Calculated properties

LiScGeS4 (space group P4122)
functional: HSE06
calculated minimum direct band gap: 2.03 eV

Ta2Te5 (space group C2/m)
functional: r²SCAN+rVV10
net magnetic moment μ: 0.0 μB per atom

MgMn7O12 (space group Pa-3)
functional: r²SCAN+U
net magnetic moment μ: 1.4 μB per atom

VPdGe (space group I-4m2)
functional: r2SCAN
net magnetic moment μ: 0.0 μB per atom

pseudobrookite-type Ga2TiO5
functional: r²SCANh
volume per atom: 11 Å3/atom

InTe2 (space group Pmma)
functional: r²SCAN+rVV10
volume per atom: 36 Å3/atom

Ca3RhBi3 (space group R-3m)
functional: r2SCAN
formation energy: -0.8 eV per atom

Cu2Mo2S5 (space group C2/m)
functional: r²SCAN+rVV10
calculated band gap: 0.0 eV

Sc2GeSe5 (space group P1)
functional: r²SCAN+rVV10
formation energy: -1.3 eV per atom

orthorhombic dysprosium orthoferrite
functional: r2SCAN
remark: 4f levels left out
calculated band gap: 1.6 eV
observed: DyFeO3 (Pnma): band gap 2.1 eV (nanostructure)

Ba2CePtO6 (space group Fm-3m)
functional: HSE06
formation energy: -2.4 eV per atom

SrBiCoSbO6 (space group Pc)
functional: r²SCAN+U
density: 7.37 g/cm^3
formation energy ΔEcp relative to the most competing phases: 13 meV/atom

KMn3CuAs3 (space group P4mm)
functional: r2SCAN
bulk modulus B: 36 GPa

AlCrO3 (space group R-3), (01-12) surface
functional: r²SCAN+U
ionization potential (IP): 5.8 eV

HgCo4Te4 (space group I4/mmm)
functional: r²SCAN+rVV10
density: 7.70 g/cm^3
formation energy ΔEcp relative to the most competing phases: 156 meV/atom
cohesive energy: 3.39 eV per atom
DOS(EF): 0.62 per eV per atom

AuGaSiO5 (space group Pnnm)
functional: r2SCAN
volume per atom: 13 Å3/atom

MgZr2SnO6 (space group Pc)
functional: r²SCAN+rVV10
volume per atom: 12 Å3/atom

Al2TeO6 (space group P42/mnm)
functional: HSE06
volume per atom: 10 Å3/atom

Cu5MoO4 (space group P-1)
functional: r2SCAN
volume per atom: 12 Å3/atom

B5C2 (space group P21/c)
functional: r2SCAN
density: 2.63 g/cm^3
formation energy ΔEcp relative to the most competing phases: 2 meV/atom
cohesive energy: 6.71 eV per atom

Sc2Fe3Si3 (space group P4/nmm), compare: mixture
functional: LDA against the same mixture relaxed again
energy above the competing phase assemblage in the local-density approximation: 54 meV/atom

Ir2MoO7 (space group P42/mmc)
functional: r²SCAN+rVV10
net magnetic moment μ: 0.0 μB per atom

Co2RhSi (space group P21/m)
functional: r2SCAN
density: 8.77 g/cm^3
formation energy ΔEcp relative to the most competing phases: 41 meV/atom
cohesive energy: 5.29 eV per atom
DOS(EF): 0.61 per eV per atom

SrMn2GaAsO3 (space group I4mm), (100) surface
functional: r2SCAN
surface formation energy: 0.8 J m⁻²

Rb3Ni2Cl9 (space group P2/c)
functional: r2SCAN
volume per atom: 27 Å3/atom

YPdRuO5 (space group Pnnm)
functional: r2SCAN
volume per atom: 12 Å3/atom

LaCr3Sn (space group P21/m)
functional: r2SCAN
formation energy: -0.3 eV per atom

V3Se5 (space group C2/m)
functional: r²SCAN+rVV10
formation energy: -0.9 eV per atom

Ag4RuO5 (space group P-1)
functional: HSE06
largest local moment: 1.41 μ_B
μ_0M_s: 0.00 T
energy change from FM to the most stable non-FM ordering: -39 meV per magnetic atom

zirconium oxide (ZrO2) (space group P21/m)
functional: r²SCAN+rVV10
formation energy: -3.8 eV per atom
observed: ZrO2 (phase not stated): formation enthalpy -1101.3 kJ/mol (298 K)

Mg3Rh2Sb4 (space group P1)
functional: r²SCAN+rVV10
density: 6.15 g/cm^3
formation energy ΔEcp relative to the most competing phases: 119 meV/atom
cohesive energy: 3.56 eV per atom
DOS(EF): 0.33 per eV per atom

Ta2S5 (space group C2/m)
functional: rev-vdW-DF2
formation energy: -1.0 eV per atom